First-principles data

r²SCAN run on Zn8SeTe7 [Pmm2] finished: electron band mass = 0.13 mₑ
HSE06 run on Zr3Ru3GeSi2 [P-62m, hexagonal] finished: density of states within about 0.2 eV of the Fermi energy = 0.362 states/eV per atom
GGA-PBEsol run on EuIn2 [Imma, orthorhombic] finished: polycrystalline longitudinal sound velocity = 3.145 km/s, transverse sound velocity vt of the polycrystalline aggregate = 1.790 km/s, Debye temperature from elastic wave velocities = 198.1 K
r²SCAN run on ScAuV2O7 [C2, monoclinic] finished: E_f = -2.5 eV atom⁻¹
GGA-PBEsol run on KLaIn2Cl6 [R3] (remark: doubtful) finished: lattice parameter c = 19.30 Å
r²SCAN run on RbNiO6I [P312, trigonal], P = 6 GPa finished: V/N = 14 A^3/atom
BLYP run on Pb3Cu2Zn2P4 [P-3m1, trigonal] finished: density of states within about 0.4 eV of the Fermi energy = 0.207 states/eV per atom
MACE-MPA-0 (machine-learned potential) run on Pb2Zn2STe3 [C2/m, monoclinic] finished: V/N = 32 A^3/atom
GGA-PBEsol run on TiSi3O8 [Cmmm, orthorhombic] finished: static εr = 23
r2SCAN+rVV10 run on WSe2 [P-6m2], +1.8% shear strain between [11-20] and [1-100] finished: calculated electronic band gap = 1.2 eV; vs expt.: unstrained WSe2 (2H, P63/mmc): band gap = 1.2 eV
r²SCAN run on AgW3 [Fm-3m, cubic] (remark: without LO-TO splitting) finished: highest phonon wavenumber at q = 0 (without LO–TO splitting) = 169 1/cm
GGA-PBEsol run on calcium orthotellurate (Ca3TeO6) [R-3, rhombohedral] finished: bulk modulus B0 = 112 GPa